formula  symmetry  method  remark  result  experiment
NaLaO2  I41/amd  HSE06  -  theoretical band gap 4.62 eV  -
ThMo₂Si₂C  P4/mmm, #123  r²SCAN  -  ρ_calc 8.51 g/cm3; formation energy ΔEcp relative to the most competing phases -49 meV/atom; E_coh per atom 6.24 eV/atom; density of states at the Fermi energy 0.41 per eV per atom  -
lithium zinc phosphide  F4̄3m, #216  derived from r2SCAN and from AFQMC on cohesion (with the RPA's size correction)  -  AFQMC cohesive energy density 0.1826 eV/Å³  -
SrGe(BO₃)₂  R3̄, #148  r²SCAN  -  ρ_calc 4.26 g/cm3; formation energy ΔEcp relative to the most competing phases 14 meV/atom; E_coh per atom 6.10 eV/atom  -
Rb₂CrF₆  I4/mmm, #139  r²SCAN  the magnetic order is undecided  largest atom-resolved magnetic moment 1.60 μB; μ_0M_s 0.15 T; energy advantage of parallel spin alignment over the best alternative arrangement 0.0 meV per magnetic atom  -
CaPdBi2  P4/nmm  r2SCAN+rVV10  -  ρ_calc 9.10 g/cm3; formation energy ΔEcp relative to the most competing phases 23 meV/atom; E_coh per atom 3.54 eV/atom; density of states at the Fermi energy 0.43 per eV per atom  -
Ti₂Ni₃Si  P6₃/mmc, #194  r²SCAN  -  incompressibility 197 GPa  -
InSb₂Se₃  P3̄m1, #164  HSE06  -  theoretical band gap 0.00 eV  -
SiPN₃  Pmn2₁, #31  the RPA on the volume (on r2SCAN's orbitals)  -  RPA equilibrium volume 11.10 Å^3/atom  -
Na₂CrF₄  P2₁/c, #14  r2SCAN+U  -  mean atomic volume 12.6 Å^3/atom  volume = 12.92 Å³/atom (diffraction)
CuMnO₂  C2/m, #12  r2SCAN+U  -  largest atom-resolved magnetic moment 3.36 μB; μ_0M_s 0.00 T; energy advantage of parallel spin alignment over the best alternative arrangement -31 meV per magnetic atom  ordered moment = 3.03 μB (for Mn, roughly, at 4 K, by neutron diffraction, on a powder)
Li2Ti3O7  P21/m  r²SCAN  -  ΔEf -3.09 eV/atom  -